DFT-PBEsol gives KCu3O2 (space group R-3m) (on the lattice of AgCu3O2) (remark: without LO-TO splitting) a top zone-centre optical mode of 727 cm^-1.

DFT-PBEsol predicts that β-silicon nitride (starting from the P63/m structure) (remark: without LO-TO splitting) has a top zone-centre optical mode of 1043 cm^-1. When Si3N4 (P63/m) is measured, the highest zone-centre phonon is 1045 cm⁻¹ (beta, ceramic, 300 K, micro-Raman).

DFT-PBE predicts that ordered ZnS0.5Te0.5 (space group P3m1, No. 156) (0.5 GPa) (remark: without LO-TO splitting) has a top zone-centre optical mode of 284 cm^-1.

DFT-PBE gives InAlAsSb (space group R3m) (on the lattice of GaAlAsSb) (remark: without LO-TO splitting) a top zone-centre optical mode of 374 cm^-1.

MACE-MPA-0 (machine-learned potential) predicts that Na2GeO2 (space group C2/c, No. 15) (remark: without LO-TO splitting) has a top zone-centre optical mode of 499 cm^-1.

DFT-PBEsol predicts that NaO3Br (space group P213, No. 198) (remark: without LO-TO splitting) has a top zone-centre optical mode of 799 cm^-1.

MACE-MPA-0 (machine-learned potential) predicts that MgHf2O5 (space group Cmcm) (remark: without LO-TO splitting) has a top zone-centre optical mode of 682 cm^-1.

r2SCAN+D3(BJ) gives protactinium oxytribromide (PaOBr3) (space group C2/m, No. 12) (shear strain of +1.2% between the [100] and [010] directions) (remark: without LO-TO splitting) a top zone-centre optical mode of 579 cm^-1.

PET-OMAD-S (machine-learned potential) gives ordered Sn1.5Ge1.5N4 (space group Pm, No. 6) (remark: without LO-TO splitting) a top zone-centre optical mode of 851 cm^-1.

DFT-PBEsol predicts that ordered Al1.5Ga0.5O3 (space group Cm, No. 8) (ε_biax = -4.5% in the (010) plane, all other strains zero) (remark: without LO-TO splitting) has a top zone-centre optical mode of 899 cm^-1.

DFT-PBEsol predicts that thallium nickel antimonide (TlNiSb2) (space group P-4m2, No. 115) (remark: without LO-TO splitting) has a top zone-centre optical mode of 281 cm^-1.

DFT-PBEsol gives GaBiPAs (space group Pmm2, No. 25) (remark: without LO-TO splitting) a top zone-centre optical mode of 312 cm^-1.

PBE+D3(BJ) predicts that zinc germanium nitride (ZnGeN2) (space group P-6m2, No. 187) (remark: without LO-TO splitting) has a top zone-centre optical mode of 636 cm^-1. As measured, ZnGeN2 (Pna21) has a highest zone-centre phonon of 785.9 cm⁻¹ (single crystal, polarized micro-Raman).

MACE-MPA-0 (machine-learned potential) predicts that lanthanum lutetium aluminum oxide (LaLuAl2O6) (space group I-42m, No. 121) (remark: without LO-TO splitting) has a top zone-centre optical mode of 748 cm^-1.

PET-OMat-S (machine-learned potential) gives lithium tantalum nitride (LiTaN2) (space group R-3m, No. 166) (remark: without LO-TO splitting) a top zone-centre optical mode of 740 cm^-1.

DFT-PBEsol gives silica (SiO2) (space group I41/amd, No. 141) (remark: without LO-TO splitting) a top zone-centre optical mode of 923 cm^-1. In experiments on SiO2 (rutile (stishovite), P42/mnm), the highest zone-centre phonon is 967 cm⁻¹ (Raman scattering).

PET-OMAD-S (machine-learned potential) predicts that hafnium tantalum nitride (Hf2Ta5N7) (space group C2/m, No. 12) (remark: without LO-TO splitting) has a top zone-centre optical mode of 638 cm^-1.

DFT-PBE gives ScSi2NbO8 (space group I-4m2) (remark: without LO-TO splitting) a top zone-centre optical mode of 1005 cm^-1.

SevenNet-0 (machine-learned potential) gives TiPdZn2 intermetallic (space group P4/mmm, No. 123) (remark: doubtful: it relaxed to a cell whose proportions differ from the given one's by over 8%; without LO-TO splitting) a top zone-centre optical mode of 186 cm^-1.

GFN1-xTB (tight binding) predicts that ordered Sn0.25Si0.75 (space group P-4m2, No. 115) (under biaxial strain of +3% in the (001) plane) (remark: without LO-TO splitting) has a top zone-centre optical mode of 431 cm^-1.

MACE-MPA-0 (machine-learned potential) gives strontium tungsten rhenium oxide (Sr2WReO6) (space group Fm-3m, No. 225) (remark: without LO-TO splitting) a top zone-centre optical mode of 582 cm^-1.

Stillinger-Weber (force field) predicts that a two-dimensional crystal of MoSeTe (strained -2.4% along both in-plane axes) (remark: without LO-TO splitting) has a top zone-centre optical mode of 378 cm^-1.

SevenNet-l3i5 (machine-learned potential) gives Al3NP2 (space group I-4m2, No. 119) (remark: without LO-TO splitting) a top zone-centre optical mode of 505 cm^-1.

rVV10 predicts that boron phosphide (BP) (space group P63/mmc, No. 194) (remark: without LO-TO splitting) has a top zone-centre optical mode of 953 cm^-1. Experimentally, BP (zinc blende, F-43m) has a highest zone-centre phonon of 794 cm⁻¹ (300 K, Raman scattering).

DFT-PBEsol gives lithium cadmium zinc phosphide (Li2CdZnP2) (space group R3m, No. 160) (remark: without LO-TO splitting) a top zone-centre optical mode of 392 cm^-1.

DFT-PBEsol predicts that SnSi3C4 (space group P-43m) (+1% uniaxial strain along [111]) (remark: without LO-TO splitting) has a top zone-centre optical mode of 776 cm^-1.

DFT-PBEsol gives ordered GaP0.5As0.5 (space group P3m1, No. 156) (shear strain of +1.5% between the [11-20] and [1-100] directions) (remark: without LO-TO splitting) a top zone-centre optical mode of 350 cm^-1.

DFT (LDA) predicts that lead calcium titanium oxide (PbCaTi2O6) (space group I-42m, No. 121) (remark: without LO-TO splitting) has a top zone-centre optical mode of 817 cm^-1.

PET-MAD-S 1.6 (machine-learned potential) predicts that La2Au2GeIn (space group P3m1, No. 156) (remark: without LO-TO splitting) has a top zone-centre optical mode of 165 cm^-1.

DFT-PBEsol gives hcp cadmium (uniaxially strained by +1.5% along [11-20]) (remark: without LO-TO splitting) a top zone-centre optical mode of 118 cm^-1.

GFN1-xTB (tight binding) gives AgCuCl2 (space group P3m1) (remark: without LO-TO splitting) a top zone-centre optical mode of 261 cm^-1.

SevenNet-0 (machine-learned potential) gives double perovskite AgCs2AsCl6 (remark: without LO-TO splitting) a top zone-centre optical mode of 253 cm^-1.